First-principles data

r2SCAN predicts that pyrochlore calcium pyroantimonate has a B0 of 164 GPa. In the lab, Ca2Sb2O7 (Imma) shows a bulk modulus of 154.6 GPa (295 K, high-pressure X-ray diffraction to 9.23 GPa).
r2SCAN gives Y3ZrN4 in Cmmm a B0 of 193 GPa.
r2SCAN predicts that Ca23Hf4GeO32 in Cm has a B0 of 103 GPa.
r2SCAN predicts that Nb5Cu in P4/mmm has a B0 of 174 GPa.